{"formula": "tetragonal Ca2 Nb1 O6 Ti1", "sg": "P4/mmm", "xc": "SevenNet-0 (machine-learned potential)", "elastic constant C44 [GPa]": 53.89}
{"formula": "HgZnSeTe", "sg": "R3m", "case": "-2% uniaxial strain along [0001]", "xc": "MACE-MPA-0 (machine-learned potential)", "energy relative to the unstrained cell [meV/atom]": 2.255, "uniaxial stress, positive in tension [GPa]": -1.175}
{"formula": "Ge2SeTe", "case": "sheet, +1.5% biaxial strain in its plane", "xc": "rev-vdW-DF2", "ionization energy [eV]": 4.69}
{"formula": "orthorhombic Bi1 Li1 Se6 Zr2", "sg": "Pmm2", "xc": "DFT-PBEsol", "longest distance from Bi to its first shell of neighbours [Å]": 2.896}
{"formula": "orthorhombic ordered Ba0.5Sr0.5O", "sg": "Imma", "case": "atomic ordering with P-1 symmetry", "xc": "rigid-ion Morse (force field)", "energy relative to the R-3m order [meV/atom]": 14.90}
{"formula": "hexagonal As1 I1 In1 Sc1", "sg": "P-6m2", "xc": "rev-vdW-DF2", "energy of formation [eV/atom]": -0.67}
{"formula": "cubic lead hafnate (PbHfO3)", "sg": "Pm-3m", "case": "same cell size and shape as PbTiO3", "xc": "DFT-PBEsol", "mean distance to the nearest neighbour [Å]": 2.123, "mean distance from the Hf site to its 6 nearest neighbours [Å]": 1.961}
{"formula": "monoclinic Bi1 Sb1 Se1 Te2", "sg": "Cm", "xc": "r2SCAN+rVV10", "remark": "doubtful: it includes the strain energy of another functional's geometry", "energy relative to the C2/m order with 56% unlike pairs [meV/atom]": 1.869}
{"formula": "rhombohedral antimony(III) telluride (Sb2Te3)", "sg": "R-3m", "case": "-4.5% biaxial (0001) strain at constant perpendicular cell length", "xc": "DFT (LDA)", "remark": "without LO-TO splitting", "top optical phonon [cm-1]": 177, "experiment": "unstrained Sb2Te3 (rhombohedral, R-3m): highest zone-centre phonon = 165 cm⁻¹ (Raman spectroscopy)"}
{"formula": "orthorhombic aluminum tantalate (AlTaO4)", "sg": "Pbcn", "xc": "HSE06@PBE", "calculated smallest direct gap [eV]": 5.235}
{"formula": "orthorhombic As1 Cd3 P1", "sg": "Pmm2", "xc": "PET-OMAD-S (machine-learned potential)", "bulk modulus [GPa]": 55}
{"formula": "tetragonal Fe1 Mn1 Ni1 Pt1", "sg": "P4mm", "xc": "MACE-MPA-0 (machine-learned potential)", "shear modulus (Hill average) [GPa]": 80.74, "Young's modulus (Hill average) [GPa]": 210.4, "elastic constant C11 [GPa]": 274.1, "elastic constant C12 [GPa]": 75.17, "elastic constant C13 [GPa]": 165.7, "elastic constant C33 [GPa]": 277.6}
{"formula": "monoclinic ordered Mg0.5Cd0.25Zn0.25S", "sg": "C2/m", "xc": "DFT-PBEsol", "bulk modulus [GPa]": 84}
{"formula": "hexagonal Mg1 Sn1 Te2", "sg": "P-6m2", "case": "at 4 gigapascals", "xc": "DFT (LDA)", "volume [Å³/atom]": 32.8}
{"formula": "HgCd3S3Se", "sg": "P3m1", "xc": "Stillinger-Weber (force field)", "remark": "without LO-TO splitting", "top optical phonon [cm-1]": 368}
{"formula": "tetragonal Al2 Cu1 Zr1", "sg": "P4/nmm", "xc": "PET-OMat-S (machine-learned potential)", "elastic constant C44 [GPa]": 55.80, "Poisson's ratio (Hill average)": 0.275, "longitudinal speed of sound in a polycrystal [km/s]": 5.661, "transverse speed of sound in a polycrystal [km/s]": 3.154, "elastic Debye temperature [K]": 408.7}
{"formula": "hexagonal Al2 Ga2 Ni7", "sg": "P-6m2", "case": "(0001)-plane biaxial strain: -3%", "xc": "PET-OMat-S (machine-learned potential)", "energy relative to the unstrained cell [meV/atom]": 26.96, "mean in-plane stress, positive in tension [GPa]": -12.05}
{"formula": "orthorhombic tantala (Ta2O5)", "sg": "Pmm2", "xc": "DFT-PBE", "volume [Å³/atom]": 12.5, "experiment": "Ta2O5 (Pmmm): volume = 12.73 Å³/atom (diffraction)"}
{"formula": "tetragonal Bi2 Ga2 In1 P1", "sg": "I-4m2", "case": "same cell size and shape as InGa2PSb2", "xc": "SCAN", "calculated band gap [eV]": 0.00}
{"formula": "orthorhombic Mo3 W4", "sg": "Fmm2", "case": "+2% [010] uniaxial strain, lateral dimensions fixed", "xc": "EAM (force field)", "energy relative to the unstrained cell [meV/atom]": 9.201, "uniaxial stress, positive in tension [GPa]": 9.149}
{"formula": "hexagonal ordered W0.5Mo0.5BiCl", "sg": "P-6m2", "xc": "HSEsol", "calculated band gap [eV]": 0.00}
{"formula": "cubic I1 Li1 O6 Pb2", "sg": "Fm-3m", "case": "(111)-plane biaxial strain: +1.5%", "xc": "AM05", "calculated smallest direct gap [eV]": 2.012}
{"formula": "monoclinic ordered LiTa0.5Nb0.5O3", "sg": "C2", "case": "ε_[010] = +1%, uniaxial", "xc": "DFT-PBE", "remark": "doubtful", "mean electron mass [m_e]": 3.76}
{"formula": "B1 lithium fluoride", "case": "at 10 gigapascals", "xc": "DFT-PBE", "calculated smallest direct gap [eV]": 9.688, "experiment": "LiF (NaCl structure, Fm-3m) at ambient pressure: band gap = 13.6 eV"}